Computed values

compound	space group	system	method	mean atomic volume [A^3/atom]	observed
aluminum indium nitride (Al5InN6)	#10	-	WC	9	-
rock-salt HfC	Fm-3m	-	PET-OMAD-S (machine-learned potential)	12	-
TiNbC	P3m1	-0.5% biaxial strain in the (0001) plane	PET-OMAD-S (machine-learned potential)	13	-
gallium arsenide (GaAs)	-	-	DFT (PBE)	24	volume = 22.59 Å³/atom (diffraction)
niobium vanadium nitride (Nb3V2N5)	#139	(001) in-plane biaxial strain of -0.5%	DFT (PBEsol)	10	-
Ca2SeSO6	#31	(001) in-plane biaxial strain of +1.2%	DFT (PBE)	15	-
SnO2	P3221	-	DFT (PBEsol)	16	SnO2 (P42/mnm): volume = 11.91 Å³/atom (diffraction)
platinum nickel silicide (PtNiSi4)	#166	at 2.5 GPa	rev-vdW-DF2	15	-
Hf2Ti3CN4	R3m	-	SevenNet-l3i5 (machine-learned potential)	11	-
intermetallic Cu2CoAl	#156	-	DFT (PBEsol)	12	-
IrSe2	P42/mnm	-	DFT (PBE)	21	IrSe2 (Pnma): volume = 19.35 Å³/atom (diffraction)
Sr2SnZrO6	P4/mmm	at 3 GPa	CHGNet 0.3.0+D3(BJ) (machine-learned potential)	14	-